DFT results

| Compound | Space group | System | Functional | Result | experiment |
|---|---|---|---|---|---|
| Be2HCl3 | P-31m | - | r2SCAN+rVV10 | formation enthalpy -1.28 eV per atom | - |
| CuGeTeO6 | Pc | - | r²SCAN | highest magnetic moment on any atom 0.71 Bohr magnetons; spontaneous magnetization 0.00 T; E(lowest non-FM order) − E(FM) -2 meV per magnetic atom | - |
| CaSi2B2O8 | P2_1/c | - | r²SCAN | formation enthalpy -2.98 eV per atom | - |
| KB2AsO6 | Cc | - | HSE | computed bandgap 4.54 eV | - |
| quadruple perovskite LaCu3Ru4O12 | - | - | r²SCAN | density ρ 7.37 g/cm3; energy above the convex hull of competing phases 5 meV atom⁻¹; cohesive energy 5.12 eV per atom; DOS(E_F) 0.36 per eV per atom | - |
| NiFeF6 | P4/m | - | r2SCAN+U | density ρ 3.64 g/cm3; energy above the convex hull of competing phases 54 meV atom⁻¹ | - |
| KCrCl3 | Pnma | - | r²SCAN | highest magnetic moment on any atom 3.47 Bohr magnetons; spontaneous magnetization 0.38 T; absolute spin polarisation at the Fermi level 100 %; E(lowest non-FM order) − E(FM) 7.8 meV per magnetic atom | - |
| MnPtBe | P4/nmm | - | r²SCAN | formation enthalpy -0.52 eV per atom | - |
| buetschliite (K2Ca(CO3)2) | - | - | r2SCAN+rVV10 | average volume per atom 13.4 Å^3/atom | volume 13.76 Å³/atom (diffraction) |
| ZrSiSb | P4/nmm | compare: mixture | LDA against the same mixture | LDA energy relative to the mixture of competing phases -9 meV atom⁻¹ | - |
| Ba2Cu3O4Cl2 | I4/mmm | - | HSE | formation enthalpy -1.69 eV per atom | - |
| RbCrS2 | R-3m | - | r²SCAN | average volume per atom 21.6 Å^3/atom | - |
| Mg6Ni3Ru | R32 | - | r²SCAN | highest magnetic moment on any atom 0.99 Bohr magnetons; spontaneous magnetization 0.18 T; absolute spin polarisation at the Fermi level 17 %; E(lowest non-FM order) − E(FM) 5 meV per magnetic atom | - |
| La2YCrO6 | P2_1/c | - | r2SCAN+U | highest magnetic moment on any atom 2.44 Bohr magnetons; spontaneous magnetization 0.00 T; E(lowest non-FM order) − E(FM) -2 meV per magnetic atom | - |
| Bi2BrCl5 | P1 | - | GGA-PBE | density ρ 3.38 g/cm3; energy above the convex hull of competing phases 38 meV atom⁻¹; cohesive energy 2.66 eV per atom | - |
| Ra2TiReO6 | P-3m1 | - | r2SCAN+U | total magnetic moment per atom 0.00 μB per atom | - |